PET-MAD-S 1.6 (machine-learned potential) predicts that Sr3BaAsGe3 [Pmm2, #25] has a lowest Γ-point phonon frequency excluding acoustic modes (imaginary reported as negative) of 47.47 cm^-1.
PET-OMAD-S (machine-learned potential) gives VGe [P2_13, #198] a heat of formation of -0.35 eV atom⁻¹.
DFT (PBEsol) gives WScMg2S5O [P1, #1] a polycrystalline longitudinal elastic wave velocity vl of 5.639 km s⁻¹, a vt (polycrystal) of 3.064 km s⁻¹ and an elastic Debye temperature θD of 388.4 K.
DFT (PBEsol) predicts that GaZnCuTi [Pmmm, #47] (constrained to the TiAuZnGa lattice) has a mean density of states in a window of roughly ±0.2 eV centred on EF of 0.758 states/eV per atom, a mean Fermi speed of 3.548 10⁵ m/s, a Drude plasma energy ħω_p averaged over directions of 4.543 eV and a direction-averaged ρλ of 9.944 10⁻¹⁶ Ω m².
evGW0@r2SCAN gives Ga5InP4As2 [P3m1, #156] (constrained to the InAl5P4As2 lattice) a theoretical energy gap of 1.37 eV.
MGGAC gives ordered AlP0.8Sb0.2 [I-4, #82] ((001)-plane biaxial strain: -4.5%, cell clamped out of plane) a theoretical energy gap of 1.80 eV.
HISS predicts that ordered Cd0.25Hg0.75Te [R3m, #160] (under 0.5 GPa pressure) has a cell volume per atom of 34.2 A^3/atom.
DFT (PBEsol) predicts that Ba2BN2Cl [R-3m, #166] has a static εr of 9.2.
DFT (PBEsol) predicts that CuAu3Sn4Sb4 [P-43m] has a cell volume per atom of 24.7 A^3/atom.
TASK predicts that Zn3SnSe4 [I-42m] has an electron effective mass m* of 0.34 mₑ.
MGGAC predicts that BiAl2SbO8 [Cmmm, #65] has a direction-averaged hole mass mh (harmonic mean) of 1.347 mₑ.
HSE06 hybrid DFT gives Ti3Mo2 [R-3m] (+1% biaxial strain in the (0001) plane) a mean density of states in a window of roughly ±0.2 eV centred on EF of 0.727 states/eV per atom, an E(ε) − E(0) of 3.808 meV/atom and a half-trace of the in-plane stress tensor (compression negative) of 3.325 GPa.
DFT (PBEsol) gives Sn4Ga2Pd2SrBa [Amm2, #38] a theoretical energy gap of 0.00 eV.
DFT-LDA gives Pb6S5 [C2/m, #12] a mean density of states in a window of roughly ±0.4 eV centred on EF of 0.208 states/eV per atom.
revPBE0 gives fluorite-type BaBr2 a theoretical minimum direct band gap of 6.762 eV.
HSE06 hybrid DFT gives wurtzite InAs [P63mc] a theoretical minimum direct band gap of 0.438 eV. Experimentally, InAs (wurtzite, P63mc) has a band gap of 0.48 eV (nanostructure, 10 K, polarized photocurrent spectroscopy).